{"compound": "Ba2IrO4", "space_group": "I4/mmm, No. 139", "experiment": "ordered moment = 0.34 μB (for Ir, muon spin rotation)", "method": "HSE06+D3", "highest magnetic moment on any atom [Bohr magnetons]": 0.47, "saturation magnetization [T]": 0.00, "magnetic energy difference ΔE = E_other − E_FM (lowest-energy other order) [meV per magnetic atom]": -4}
{"compound": "Fe(OH)Cl", "space_group": "P-3m1, No. 164", "method": "r2SCAN+rVV10", "highest magnetic moment on any atom [Bohr magnetons]": 3.47, "saturation magnetization [T]": 0.00, "magnetic energy difference ΔE = E_other − E_FM (lowest-energy other order) [meV per magnetic atom]": 0.0}
{"compound": "K2WBr6", "space_group": "Fm-3m, No. 225", "method": "DFT-PBE", "highest magnetic moment on any atom [Bohr magnetons]": 1.28, "saturation magnetization [T]": 0.08, "absolute spin polarisation at the Fermi level [%]": 100, "magnetic energy difference ΔE = E_other − E_FM (lowest-energy other order) [meV per magnetic atom]": 38}
{"compound": "La2Os2I", "space_group": "P63/mmc, No. 194", "method": "r2SCAN+rVV10", "highest magnetic moment on any atom [Bohr magnetons]": 0.17, "saturation magnetization [T]": 0.07, "absolute spin polarisation at the Fermi level [%]": 1}
{"compound": "Na2RuNbO6", "space_group": "P21/c", "method": "r2SCAN+rVV10", "highest magnetic moment on any atom [Bohr magnetons]": 1.43, "saturation magnetization [T]": 0.00, "magnetic energy difference ΔE = E_other − E_FM (lowest-energy other order) [meV per magnetic atom]": -135}
{"compound": "K2HgCrF6", "space_group": "Fm-3m, No. 225", "method": "r2SCAN+U", "highest magnetic moment on any atom [Bohr magnetons]": 2.48, "saturation magnetization [T]": 0.28, "magnetic energy difference ΔE = E_other − E_FM (lowest-energy other order) [meV per magnetic atom]": 120}
{"compound": "FeAlF6", "space_group": "Fm-3m, No. 225", "method": "r2SCAN+U", "highest magnetic moment on any atom [Bohr magnetons]": 4.14, "saturation magnetization [T]": 0.00, "magnetic energy difference ΔE = E_other − E_FM (lowest-energy other order) [meV per magnetic atom]": -4.4}
{"compound": "Eu2RuH6", "space_group": "Fm-3m, No. 225", "method": "DFT-r2SCAN", "highest magnetic moment on any atom [Bohr magnetons]": 6.76, "saturation magnetization [T]": 1.57, "magnetic energy difference ΔE = E_other − E_FM (lowest-energy other order) [meV per magnetic atom]": 13}
{"compound": "MoBr2Cl", "space_group": "Fddd", "method": "r2SCAN+U+rVV10", "highest magnetic moment on any atom [Bohr magnetons]": 2.18, "saturation magnetization [T]": 0.00, "magnetic energy difference ΔE = E_other − E_FM (lowest-energy other order) [meV per magnetic atom]": -5}
{"compound": "MnFeGaO4", "space_group": "Cm, No. 8", "experiment": "MnFeGaO4 (spinel, Fd-3m): saturation moment per atom = 0.0786 μB (slowly cooled)", "method": "r2SCAN+U", "highest magnetic moment on any atom [Bohr magnetons]": 3.99, "saturation magnetization [T]": 0.00, "absolute spin polarisation at the Fermi level [%]": 100, "magnetic energy difference ΔE = E_other − E_FM (lowest-energy other order) [meV per magnetic atom]": -56}
{"compound": "HfMnCo2B", "space_group": "P4/mbm", "method": "DFT-r2SCAN", "highest magnetic moment on any atom [Bohr magnetons]": 3.43, "saturation magnetization [T]": 0.00, "absolute spin polarisation at the Fermi level [%]": 0.0, "magnetic energy difference ΔE = E_other − E_FM (lowest-energy other order) [meV per magnetic atom]": -21}
{"compound": "Fe6BeAs", "space_group": "Fm-3m, No. 225", "method": "DFT-r2SCAN", "highest magnetic moment on any atom [Bohr magnetons]": 2.73, "saturation magnetization [T]": 1.92, "absolute spin polarisation at the Fermi level [%]": 18, "magnetic energy difference ΔE = E_other − E_FM (lowest-energy other order) [meV per magnetic atom]": 148}